At the a Pourbaix diagram (r2SCAN+U, with tabulated energies of ions and oxides) level, wolframite-type MnMoO4 (space group P2/c) (pH: 7) shows a Pourbaix decomposition energy at pH 7 and 1.23 V of 0.15 eV/atom, a dissolved plus gaseous atom fraction on an O- and H-free basis (pH = 7, E = 1.23 V) of 50 % and a volume ratio of oxygen-containing solid products to the parent phase at pH 7 and 1.23 V of 0.4.
According to r2SCAN meta-GGA, MnFe₂O₄ (space group Cm, No. 8) has a ρ of 5.13 g cm⁻³, an E_compound − E_competing phases of 13 meV atom⁻¹, an E_coh of 5.20 eV/atom and an electronic density of states at the Fermi level N(EF) of 0.18 per eV per atom. Experimentally, MnFe2O4 (spinel, Fd-3m) has a density of 5 g/cm³ (293 K).
According to HSE06 hybrid DFT, MgPtS₂ (space group C2/m, No. 12) has a theoretical energy gap of 1.80 eV.
According to r2SCAN+rVV10, Cs₃HgBr₅ (space group I4/mcm, No. 140) has a bulk modulus B0 of 14 GPa.
According to r2SCAN meta-GGA, Eu₃S₂F₄ (space group I4/mmm, No. 139) has a V/N of 17.1 Å^3/atom.
According to r2SCAN+rVV10, BiTe2Br4 (space group P-1) has a ρ of 5.29 g cm⁻³, an E_compound − E_competing phases of 18 meV atom⁻¹ and an E_coh of 2.45 eV/atom.
According to r2SCAN meta-GGA, MgVO₃ (space group Cmcm, No. 63) has a modulus of elasticity in shear of 37 GPa and a Young modulus of 100 GPa.
According to GGA-PBE, LiMgSbO₄ (space group C2/m, No. 12) (compare: mixture) has an equilibrium volume V0 (GGA-PBE) of 10.84 Å^3/atom and a ΔEf (PBE) of -1.921 eV/atom.
According to r2SCAN meta-GGA, CrMoO₄ (space group I4₁md, No. 109) has a theoretical energy gap of 0.42 eV.
At the r2SCAN meta-GGA level, TiTaGaC (space group R3m) shows a ρ of 9.34 g cm⁻³, an E_coh of 6.52 eV/atom and an electronic density of states at the Fermi level N(EF) of 0.30 per eV per atom.
At the GGA-PBE level, Sr₂SiS₄ (space group I4̄2d, No. 122) shows a ρ of 2.64 g cm⁻³, an E_compound − E_competing phases of 39 meV atom⁻¹ and an E_coh of 4.41 eV/atom. Experimentally, Sr2SiS4 (monoclinic, P21/m) has a density of 3.18 g/cm³ (direct density measurement).
At the r2SCAN meta-GGA level, Ir2VGa (space group I4/mmm) shows a net spin moment of 0.07 μ_B/atom.
According to GGA-PBE, LiScPtSn (space group F4̄3m, No. 216) has a theoretical energy gap of 0.76 eV.
According to GGA-PBE, TlHoTe₂ (space group R3̄m, No. 166) has a formation energy of -1.05 eV/atom.
According to r2SCAN meta-GGA, LaNi₂Sn₂ (space group I4/mmm, No. 139) (nonmagnetic calculation) has a V/N of 20.5 Å^3/atom.
At the HSE06+D3 level, Tl₂LuYO₄ (space group P2/m, No. 10) shows a theoretical min. direct gap of 2.64 eV and a ρ of 9.37 g cm⁻³.
According to r2SCAN meta-GGA, LiOsO₃ (space group P321, No. 150) has a V/N of 11.1 Å^3/atom.
According to HSE06 hybrid DFT, Cs₂Sn₂S₅ (space group C2, No. 5) has a theoretical min. direct gap of 2.93 eV.
At the r2SCAN meta-GGA level, RbKVO₃ (space group Cmcm, No. 63) (remark: the magnetic order is undecided) shows a net spin moment of 0.17 μ_B/atom.
At the r2SCAN meta-GGA level, Bi₂O₃ (space group Cmc2₁, No. 36) shows a V/N of 16.5 Å^3/atom. Measurements on Bi2O3 (P-421c) find a volume of 16.91 Å³/atom (diffraction).
According to optB86b-vdW, Rb2PdS3 (space group P21/m) has a formation energy of -0.88 eV/atom.
According to r2SCAN+rVV10, Cs₂ClF (space group R3̄m, No. 166) has a formation energy of -2.59 eV/atom.
At the the RPA on formation and cohesion (on PBEsol's orbitals) level, ZnTlAs (space group P6₃/mmc, No. 194) shows a RPA cohesive energy of 2.14 eV/atom and a random-phase-approximation (RPA) formation energy of -0.12 eV/atom.
At the r2SCAN+rVV10 level, Pb3Zn3WO6(PO4)2 (space group P321) shows a V/N of 13.5 Å^3/atom. Experiment gives Pb3Zn3WO6(PO4)2 (P321) a volume of 13.79 Å³/atom (293 K, diffraction).
At the r2SCAN linear response level, PdO (space group Fm3̄m, No. 225) shows a magnon bandwidth from linear-response theory of 435 meV, a linear-response Curie–Weiss temperature ΘCW of -802 K and a magnon velocity from linear response of 168.4 km/s.
At the r2SCAN meta-GGA level, VRe₃Ru₂ (space group P6̄2m, No. 189) shows a net spin moment of 0.19 μ_B/atom.
According to r2SCAN meta-GGA, Cu₃MnSe₂S₂ (space group Cmm2, No. 35) has a net spin moment of 0.00 μ_B/atom.
According to r2SCAN meta-GGA, Li₃Al₂H₈(BH₄) (space group Pnma, No. 62) has a net spin moment of 0.00 μ_B/atom.
At the GGA-PBE level, YH (space group P-3m1) shows a V/N of 17.4 Å^3/atom.
At the r2SCAN+rVV10 level, YbTa₂Te₄ (space group Pmm2, No. 25) shows a V/N of 27.5 Å^3/atom.
At the G₀W₀@r2SCAN level, ZrTi₂S₆ (space group P3̄1m, No. 162) (start: r²SCAN) shows a lowest direct Eg^QP (G0W0 from r2SCAN) of 1.43 eV and a r2SCAN-based G0W0 direct–fundamental gap difference of 0.34 eV.
According to r2SCAN meta-GGA, YCoC₂ (space group Cc, No. 9) (remark: the magnetic order is undecided) has a site magnetic moment (max.) of 0.30 Bohr magnetons, a μ_0M_s of 0.00 T, an absolute DOS spin polarization at EF of 0.0 % and an energy change from FM to the most stable non-FM ordering of -3 meV per magnetic atom.